First-principles data

We ran DFT-r2SCAN on a film with its surfaces parallel to the (110) planes of Sc₃GaO (around 13 Å in thickness, indices relative to the ordered structure's axes) and found that its density of states within about 0.2 eV of the Fermi level is 0.749 states/eV per atom.
We ran DFT-r2SCAN on the (010) surface of Sr₂PtZn (P2₁/m) (6.6 Å thick film) and found that its density of states within about 0.2 eV of the Fermi level is 0.447 states/eV per atom.
When the (101) surface of FeIn2Se4 (I-42m) (10.3 Å film) is calculated with DFT-PBEsol, the density of states within about 0.2 eV of the Fermi level is 0.403 states/eV per atom, the spin polarisation near the Fermi level is -99.71 % and the largest spin moment on one atom is 3.111 μB.
We ran DFT-HSE06 on the (100) surface of Ni₆SiS₂ (I4mm) (5.2 Å thick film) and found that its density of states within about 0.2 eV of the Fermi level is 0.370 states/eV per atom.
When the (10-11) surface of ThCd₂ (P6/mmm) (13.3 Å thick film) is calculated with DFT-r2SCAN (remark: doubtful), the density of states within about 0.2 eV of the Fermi level is 0.758 states/eV per atom.
We ran DFT-r2SCAN on the (100) surface of Rh₃Al (I4/mmm) (3.8 Å thick film) and found that its density of states within about 0.2 eV of the Fermi level is 1.507 states/eV per atom.
Experimentally, UCu2P2 (P-3m1) has an ordered moment of 2 μB (for U). When UCu₂P₂ (P-3m1) is calculated with DFT-r2SCAN, the density of states within about 0.2 eV of the Fermi level is 0.352 states/eV per atom, the spin polarisation near the Fermi level is 85.83 % and the largest spin moment on one atom is 1.943 μB.
We ran mBEEF on the (101) surface of WRu5Al4 (P4/mmm) (11.7 Å film) and found that its density of states within about 0.2 eV of the Fermi level is 0.642 states/eV per atom.
We ran MS-PBEl on WReS₃Se (Cm) and found that its density of states within about 0.2 eV of the Fermi level is 0.458 states/eV per atom.
When the (100) surface of HfFeNiSi₂ (I-4m2) (7.4 Å thick film) is calculated with BEEF-vdW, the density of states within about 0.2 eV of the Fermi level is 0.822 states/eV per atom, the spin polarisation near the Fermi level is 11.30 % and the largest spin moment on one atom is 1.154 μB.
We ran DFT-r2SCAN on the (100) surface of SrCoSi (P4/nmm) (3.9 Å thick film) and found that its density of states within about 0.2 eV of the Fermi level is 0.676 states/eV per atom.
We ran DFT-r2SCAN on the (100) surface of MgY₄In₃ (I4/mmm) (13.1 Å thick film) and found that its density of states within about 0.2 eV of the Fermi level is 0.796 states/eV per atom.
We ran HSE12 on the (100) surface of SrCo2Ga5 (Immm) (9.9 Å film) and found that its density of states within about 0.2 eV of the Fermi level is 0.444 states/eV per atom.
We ran DFT-PBEsol on Sc₂Se (P6₃/mmc) and found that its density of states within about 0.2 eV of the Fermi level is 1.729 states/eV per atom.
When the (110) surface of MnFe₄PtNi₄ (P4mm) (3.6 Å thick film) is calculated with DFT-r2SCAN, the density of states within about 0.2 eV of the Fermi level is 0.674 states/eV per atom, the spin polarisation near the Fermi level is -65.80 % and the largest spin moment on one atom is 4.296 μB.
We ran vdW-DF3-opt1 on W₇Ag (Cmmm) and found that its density of states within about 0.2 eV of the Fermi level is 0.502 states/eV per atom.
When FeGe (P6/mmm) is measured, the ordered moment is 1.67 μB (hexagonal, for Fe, 4.2 K). We ran DFT-HSE06 on hexagonal iron germanide and found that its density of states within about 0.2 eV of the Fermi level is 0.320 states/eV per atom, its spin polarisation near the Fermi level is 7.08 % and its largest spin moment on one atom is 2.623 μB.
When the (11-20) surface of Ti₃NbC₂N₂ (R3m) (6.1 Å thick film) is calculated with DFT-HSE06, the density of states within about 0.2 eV of the Fermi level is 0.342 states/eV per atom.
We ran DFT-HSE06 on the (110) surface of Pd₂AuCu₃ (P4/mmm) (6.4 Å thick film) and found that its density of states within about 0.2 eV of the Fermi level is 0.207 states/eV per atom.
When the (10-11) surface of RhPd₄ (R-3m) (9.4 Å thick film) is calculated with rev-vdW-DF2, the density of states within about 0.2 eV of the Fermi level is 2.014 states/eV per atom.
We ran DFT-HSE06 on Ca₂AuGa (P4/mmm) and found that its density of states within about 0.2 eV of the Fermi level is 0.452 states/eV per atom.
When the (100) surface of NbMoO4 (I-4m2) (4.0 Å film) is calculated with DFT-HSE06, the density of states within about 0.2 eV of the Fermi level is 0.355 states/eV per atom.
We ran DFT-PBEsol on YTiF₆ (Fm-3m) and found that its density of states within about 0.2 eV of the Fermi level is 0.880 states/eV per atom, its spin polarisation near the Fermi level is 100 %, its shear modulus (Hill average) is 34.31 GPa, its Young's modulus (Hill average) is 91.38 GPa, its elastic constant C11 is 233.7 GPa and its elastic constant C12 is 18.67 GPa.
When a film with its surfaces parallel to the (10-10) planes of YbZnPb (thickness ≈ 8 Å, Hg substituted for the outermost Zn) is calculated with HSE12 (remark: doubtful), the density of states within about 0.2 eV of the Fermi level is 0.394 states/eV per atom.